Calculated properties

compound  symmetry  case  lab value  theory  remark  result
CsRbK2Au2Sb2  #6  -1.5% biaxial strain in the (001) plane  -  r2SCAN meta-GGA  -  unit-cell edge length a 6.467 Å; b-axis lattice constant 6.810 Å; unit-cell parameter c 7.087 Å; mass per unit volume 5.233 g/cm^3; ⟨d_NN⟩ 3.129 Å; minimum first-shell distance around Au 2.658 Å
K4SiCN4  #12  -  -  r2SCAN meta-GGA  -  unit-cell edge length a 12.12 Å; b-axis lattice constant 5.774 Å; unit-cell parameter c 5.752 Å; mass per unit volume 2.097 g/cm^3; ⟨d_NN⟩ 1.953 Å; β angle of the conventional unit cell 96.54 deg
CV2  #164  +1% uniaxial strain along [0001]  unstrained CV2 (Mo2C type, P-3m1): density = 5.75 g/cm³ (x-ray); unstrained CV2 (Mo2C type, pseudohexagonal, P-3m1): a = 2.906, c = 4.597 Å  r2SCAN meta-GGA  -  unit-cell edge length a 2.872 Å; unit-cell parameter c 4.547 Å; mass per unit volume 5.823 g/cm^3; ⟨d_NN⟩ 2.019 Å; minimum first-shell distance around V 2.019 Å; maximum distance from V to its first-shell neighbors 2.019 Å
MgSO4  #82  +0.5% uniaxial strain along [001]  unstrained MgSO4 (Cmcm): density = 2.93 g/cm³  HSE06 hybrid DFT  -  unit-cell edge length a 5.239 Å; unit-cell parameter c 7.692 Å; mass per unit volume 1.893 g/cm^3; ⟨d_NN⟩ 1.536 Å; minimum first-shell distance around O 1.458 Å; maximum distance from O to its first-shell neighbors 1.458 Å
WMnFeAl intermetallic  #216  -  -  r2SCAN meta-GGA  -  unit-cell edge length a 5.817 Å; mass per unit volume 10.85 g/cm^3; ⟨d_NN⟩ 2.519 Å
Ta2V3Co intermetallic  #166  -  -  r2SCAN meta-GGA  -  unit-cell edge length a 4.926 Å; unit-cell parameter c 12.23 Å; mass per unit volume 11.12 g/cm^3; ⟨d_NN⟩ 2.607 Å
CuAg2C3N3S3  #8  +2.4% biaxial strain in the (001) plane  -  r2SCAN meta-GGA  -  unit-cell edge length a 7.258 Å; b-axis lattice constant 12.55 Å; unit-cell parameter c 6.031 Å; mass per unit volume 2.947 g/cm^3; ⟨d_NN⟩ 1.523 Å; minimum first-shell distance around S 1.659 Å
full-Heusler Co2FeAl  -  +0.75% uniaxial strain along [111]  unstrained Co2FeAl (Fm-3m): a = 5.73 Å (bulk)  r2SCAN meta-GGA  -  unit-cell edge length a 5.668 Å; mass per unit volume 7.322 g/cm^3; ⟨d_NN⟩ 2.449 Å; minimum first-shell distance around Al 2.450 Å; maximum distance from Al to its first-shell neighbors 2.468 Å; avg. transverse strain ε_T -0.143 %
CaLuRh2  Cmmm  -  -  r2SCAN meta-GGA  -  unit-cell edge length a 4.740 Å; b-axis lattice constant 4.746 Å; unit-cell parameter c 6.797 Å; mass per unit volume 9.141 g/cm^3; ⟨d_NN⟩ 2.878 Å; mean interatomic distance between lutetium and its 8 nearest neighbouring atoms 2.839 Å
Ca3Sb2S4Te2  #166  +1.5% biaxial strain in the (0001) plane  -  r²SCAN+D3(BJ)  -  unit-cell edge length a 4.138 Å; unit-cell parameter c 59.11 Å; mass per unit volume 4.247 g/cm^3; ⟨d_NN⟩ 2.895 Å; minimum first-shell distance around Ca 2.853 Å; maximum distance from Ca to its first-shell neighbors 2.872 Å
Ga4AlPSb4  R3m  -  -  r2SCAN meta-GGA  -  unit-cell edge length a 4.254 Å; unit-cell parameter c 52.12 Å; mass per unit volume 5.026 g/cm^3; ⟨d_NN⟩ 2.566 Å
cadmium mercury thallium chloride Cd3HgTl4Cl4  #121  -  -  r2SCAN meta-GGA  -  unit-cell edge length a 6.165 Å; unit-cell parameter c 18.75 Å; mass per unit volume 6.976 g/cm^3; ⟨d_NN⟩ 3.030 Å; minimum first-shell distance around Hg 3.083 Å; maximum distance from Hg to its first-shell neighbors 3.083 Å
ZnCN2  #122  -  a = 8.805, c = 5.433 Å (293 K, diffraction)  HSE06 hybrid DFT  -  unit-cell edge length a 8.950 Å; unit-cell parameter c 5.367 Å; mass per unit volume 3.257 g/cm^3; ⟨d_NN⟩ 1.413 Å; minimum first-shell distance around Zn 1.995 Å; maximum distance from Zn to its first-shell neighbors 2.043 Å
CsMg4PAs2  P4/mmm  at 1.5 GPa  -  r2SCAN meta-GGA  -  unit-cell edge length a 4.387 Å; unit-cell parameter c 10.47 Å; mass per unit volume 3.388 g/cm^3; ⟨d_NN⟩ 2.753 Å; minimum first-shell distance around Cs 3.844 Å; maximum distance from Cs to its first-shell neighbors 4.387 Å
InAlS3  R3m  +2.25% biaxial strain in the (0001) plane  -  r²SCAN+D3(BJ)  -  unit-cell edge length a 3.827 Å; unit-cell parameter c 26.34 Å; mass per unit volume 3.547 g/cm^3; ⟨d_NN⟩ 2.363 Å; minimum first-shell distance around In 2.540 Å; maximum distance from In to its first-shell neighbors 2.724 Å
CaYSi2  Amm2  -  -  r2SCAN meta-GGA  -  unit-cell edge length a 3.843 Å; b-axis lattice constant 4.389 Å; unit-cell parameter c 10.67 Å; mass per unit volume 3.417 g/cm^3; ⟨d_NN⟩ 2.734 Å
Ti2TaW5 intermetallic  #12  +1.5% biaxial strain in the (001) plane  -  r2SCAN meta-GGA  -  unit-cell edge length a 5.609 Å; b-axis lattice constant 9.122 Å; unit-cell parameter c 5.446 Å; mass per unit volume 15.22 g/cm^3; ⟨d_NN⟩ 2.721 Å; minimum first-shell distance around Ta 2.723 Å
MgB2GeN4  I-42m  at 4 GPa  -  r2SCAN meta-GGA  -  unit-cell edge length a 3.991 Å; unit-cell parameter c 8.373 Å; mass per unit volume 4.348 g/cm^3; ⟨d_NN⟩ 1.704 Å; minimum first-shell distance around B 1.642 Å; maximum distance from B to its first-shell neighbors 1.642 Å
CsSrCO3F  #187  +1.5% biaxial strain in the (11-20) plane  -  r2SCAN meta-GGA  -  unit-cell edge length a 5.411 Å; unit-cell parameter c 5.018 Å; mass per unit volume 3.960 g/cm^3; ⟨d_NN⟩ 1.893 Å; minimum first-shell distance around C 1.288 Å; maximum distance from C to its first-shell neighbors 1.292 Å
Ba6SrCa2Zn3 intermetallic  #35  -1.5% biaxial strain in the (001) plane  -  r2SCAN meta-GGA  -  unit-cell edge length a 5.601 Å; b-axis lattice constant 16.84 Å; unit-cell parameter c 11.02 Å; mass per unit volume 3.796 g/cm^3; ⟨d_NN⟩ 3.459 Å; minimum first-shell distance around Ca 3.169 Å
ZnSnAsSb  R3m  -  -  r2SCAN meta-GGA  -  unit-cell edge length a 4.283 Å; unit-cell parameter c 21.38 Å; mass per unit volume 5.585 g/cm^3; ⟨d_NN⟩ 2.601 Å
zinc phosphide Zn2P  #12  -  -  DFT (PBEsol)  doubtful  unit-cell edge length a 5.442 Å
TlSbF6  #166  -  -  r2SCAN meta-GGA  -  unit-cell edge length a 7.754 Å; unit-cell parameter c 7.717 Å; mass per unit volume 5.457 g/cm^3; ⟨d_NN⟩ 2.028 Å
MgY2Co2 intermetallic  #71  at 1.5 GPa  -  r2SCAN meta-GGA  -  unit-cell edge length a 4.195 Å; b-axis lattice constant 5.613 Å; unit-cell parameter c 8.166 Å; mass per unit volume 5.527 g/cm^3; ⟨d_NN⟩ 2.584 Å; average distance from the Co site to its 10 nearest neighbors 2.856 Å